Simulation summary

formula & symmetry & system & expt. & functional & remark & result \\
\hline
SiSe$_2$ & #122 & - & - & DD-RSH-CAM & - & calculated direct gap E$_g$,dir 3.823 eV \\
NiAs-type AlAs & P63/mmc & - & - & DFT (r2SCAN) & - & density of states within about 0.2 eV of the Fermi energy 0.155 states/eV per atom; Fermi-surface average of v$_F$ 7.128 10⁵ m/s \\
LaCuMnGe2 & I-4m2 & - & - & hybrid DFT (HSE06) & - & calculated energy gap 0.0 eV \\
BaInZn$_2$Ge & #44 & - & - & DFT (r2SCAN) & - & density of states within about 0.2 eV of the Fermi energy 0.243 states/eV per atom; Drude plasma energy ħω_p averaged over directions 3.874 eV; direction-averaged ρλ 26.52 10⁻¹⁶ Ω m² \\
YLuB$_2$ & #2 & - & - & WC & doubtful: it includes the strain energy of another functional's geometry & YB–LuB mixing energy (Cmcm endmembers as reference) 6.056 meV atom⁻¹ \\
27R-SiC & #160 & - & volume 10.34 Å³/atom (27-layer polytype, diffraction) & SOGGA & - & cell volume per atom 10 Å³ per atom \\
InAl$_3$Sb$_4$ & #156 & +1% isotropic strain within the (11-20) plane & - & MGGAC & - & calculated direct gap E$_g$,dir 1.563 eV \\
ZnCdGe$_2$P$_3$As & #1 & - & - & SG4 & - & m$_h$* (harmonic average over directions) 0.161 m_0 \\
In$_3$GaS$_4$ & #63 & - & - & DFT (PBEsol) & - & calculated direct gap E$_g$,dir 0.324 eV \\
NaIn$_3$Sb$_2$Te$_2$ & #115 & - & - & SevenNet-0 (machine-learned potential) & - & wavenumber of the lowest-lying optical phonon at the Brillouin zone centre (negative if imaginary) 30.71 cm⁻¹ \\
Mg$_4$YSc$_3$Ir$_2$ & #38 & -2.25% isotropic strain within the (010) plane & - & vdW-DF-cx & - & cell volume per atom 21 Å³ per atom \\
SrCuSi & #194 & - & - & BEEF-vdW & - & density of states within about 0.2 eV of the Fermi energy 0.747 states/eV per atom \\
SrSe & R3m & - & SrSe (phase not stated): smallest direct gap 4.47 eV (2 K, at X) & TM & - & calculated direct gap E$_g$,dir 2.679 eV \\
AlBN$_2$ & #31 & under an applied pressure of 8 GPa & - & HSE06+BSE & - & index of refraction at 589 nm (excitons included) 2.211 \\
ilmenite NaNbO$_3$ & - & - & NaNbO3 (Pbcm): smallest direct gap 4.45 eV (295 K, spectroscopic ellipsometry) & PBE0-1/3 & - & calculated direct gap E$_g$,dir 7.232 eV \\
SnGe$_2$SiO$_8$ & #12 & - & - & PET-OMAD-S (machine-learned potential) & - & cell volume per atom 10 Å³ per atom \\
Cd3Sc3P3SeS2 & Cm & - & - & BEEF-vdW & - & formation enthalpy -0.9 eV per atom \\
Sc$_2$HfGaC & #123 & - & - & DFT (r2SCAN) & - & bulk resistivity × MFP, c direction 17.13 10⁻¹⁶ Ω m² \\
Nb$_2$Mo$_2$CN$_2$ & #44 & - & - & PET-MAD-S 1.6 (machine-learned potential) & - & wavenumber of the lowest-lying optical phonon at the Brillouin zone centre (negative if imaginary) -140.8 cm⁻¹ \\
Ca2SF2 & P-3m1 & - & - & DFT (r2SCAN) & - & cell length a 3.916 angstrom; unit-cell parameter c 6.498 angstrom; crystal density 2.890 g/cm3; mean nearest-neighbour distance 2.435 angstrom; average distance between S and its 6 nearest neighbours 2.817 angstrom \\
CdZn$_6$Te$_7$ & #160 & - & - & HISS+SOC & - & calculated direct gap E$_g$,dir 2.048 eV \\
Na3Cl2Br & P-3m1 & - & - & DFT (r2SCAN) & - & calculated energy gap 5.1 eV \\
Ba$_4$RhAsBrCl & #10 & - & - & DFT (r2SCAN) & - & average distance between Br and its 6 nearest neighbours 3.513 angstrom; average distance between Cl and its 6 nearest neighbours 3.413 angstrom \\
Nb$_2$Co$_3$Ni$_3$ & #21 & - & - & r2SCAN+rVV10 & - & magnetization M 0.4 Bohr magnetons per atom \\